Computed values

Q: What does DFT (PBE) give for ZrSi3O8 in Fmm2, orthorhombic?
A: The energy of formation is -2.90 eV per atom.

Task: estimate the DFT (PBEsol) result for HfZr4N5 in R-3m.
Answer: energy of formation -1.98 eV per atom

Task: estimate the PBE+D3(BJ) result for GaAlNP in R3m, rhombohedral (remark: doubtful: it includes the strain energy of another functional's geometry).
Answer: energy of formation -0.47 eV per atom

Q: What does SevenNet-l3i5 (machine-learned potential) give for CuSiO3 in Pmma, orthorhombic (remark: not the ground state; doubtful: it includes the strain energy of another functional's geometry)?
A: The energy of formation is -1.81 eV per atom.

Task: estimate the PW91 result for Lu4Pt2CoNiSb4 in R3m, rhombohedral (remark: doubtful: it includes the strain energy of another functional's geometry).
Answer: energy of formation -0.89 eV per atom

Task: estimate the DFT (LDA) result for orthorhombic NiGe (remark: doubtful: it includes the strain energy of another functional's geometry).
Answer: energy of formation -0.38 eV per atom

Task: estimate the PET-OMAD-S (machine-learned potential) result for LiBaB3S6 in Cc, monoclinic.
Answer: energy of formation -0.92 eV per atom

Q: What does DFT (PBEsol) give for corundum-type Co2O3 (remark: doubtful: it includes the strain energy of another functional's geometry)?
A: The energy of formation is -1.17 eV per atom.

Q: What does PET-OMat-S (machine-learned potential) give for Cu7AuAg4Sn4 in P-43m, cubic?
A: The energy of formation is 0.04 eV per atom.

Task: estimate the DFT (PBEsol) result for In2Al3P2As3 in R3m, rhombohedral.
Answer: energy of formation -0.35 eV per atom

Task: estimate the WC result for famatinite-type Cu3SbSe4 (remark: doubtful: it includes the strain energy of another functional's geometry).
Answer: energy of formation -0.06 eV per atom
Experimentally, it has a formation enthalpy of -178.6 kJ/mol (powder, 298 K, EMF).

Q: What does revPBE give for NaLiNb2O6 in R3, rhombohedral (remark: doubtful: it includes the strain energy of another functional's geometry)?
A: The energy of formation is -2.46 eV per atom.

Task: estimate the DFT (PBEsol) result for ilmenite-type LiTaO3.
Answer: energy of formation -2.83 eV per atom
When LiTaO3 (hexagonal, R3c) is measured, the formation enthalpy is -1419.2 kJ/mol (298 K).

Q: What does DFT (LDA) give for K2AgBi in Cmcm, orthorhombic?
A: The energy of formation is -0.33 eV per atom.

Task: estimate the DFT (r2SCAN) result for TaNbCN in P3m1, trigonal.
Answer: energy of formation -0.98 eV per atom

Task: estimate the DFT (PBE) result for Ga2AlNAs2 in I-4m2, tetragonal (remark: doubtful: it includes the strain energy of another functional's geometry).
Answer: energy of formation -0.15 eV per atom

Q: What does PBE+D3 give for Al10Ga2C3 in C2, monoclinic (remark: doubtful: it includes the strain energy of another functional's geometry)?
A: The energy of formation is 0.30 eV per atom.

Q: What does DFT (PBEsol) give for AlB3Sb2As2 in Cmm2, orthorhombic?
A: The energy of formation is 0.30 eV per atom.

Task: estimate the PET-MAD-S 1.6 (machine-learned potential) result for ordered W0.5Mo0.5Te2 in Pm, monoclinic (remark: doubtful: it includes the strain energy of another functional's geometry).
Answer: energy of formation -0.18 eV per atom

Q: What does PET-OMAD-S (machine-learned potential) give for Pd3Hg in P6_3/mmc, hexagonal?
A: The energy of formation is -0.16 eV per atom.

Task: estimate the PBE+D4 result for Mg2CdZn3O6 in C2 (remark: doubtful: it includes the strain energy of another functional's geometry).
Answer: energy of formation -1.76 eV per atom

Task: estimate the DFT (LDA) result for MoReS4 in Cm, monoclinic.
Answer: energy of formation -0.87 eV per atom

Q: What does DFT (r2SCAN) give for Rb2LiInCl6 in R-3m?
A: The energy of formation is -1.91 eV per atom.

Task: estimate the DFT (PBE) result for ordered Si0.375Ge0.625 in Cm, monoclinic (remark: doubtful: it includes the strain energy of another functional's geometry).
Answer: energy of formation 0.09 eV per atom

Task: estimate the MACE-MPA-0 (machine-learned potential) result for SnPb5Cd2Se2Te6 in Fmmm.
Answer: energy of formation -0.41 eV per atom

Task: estimate the r2SCAN+D3(BJ) result for InAl2N3 in Cm, monoclinic (remark: doubtful: it includes the strain energy of another functional's geometry).
Answer: energy of formation -1.09 eV per atom

Task: estimate the DFT (LDA) result for Mn2Fe3 in C2/m, monoclinic.
Answer: energy of formation -0.08 eV per atom

Q: What does DFT (LDA) give for chalcopyrite-type ZnGeP2?
A: The energy of formation is -0.22 eV per atom.
Experiment gives it a formation enthalpy of -96.7 kJ/mol.

Task: estimate the DFT (PBEsol) result for WMoIrCu5 in Amm2.
Answer: energy of formation 0.24 eV per atom

Q: What does PET-MAD-S 1.6 (machine-learned potential) give for Al5SbP2As2 in P1, triclinic?
A: The energy of formation is -0.56 eV per atom.

Task: estimate the DFT (PBEsol) result for MoGeSi in C2/m.
Answer: energy of formation -0.41 eV per atom

Task: estimate the MACE-MPA-0 (machine-learned potential) result for ordered PtGe0.5Si0.5 in Pmc2_1, orthorhombic.
Answer: energy of formation -0.57 eV per atom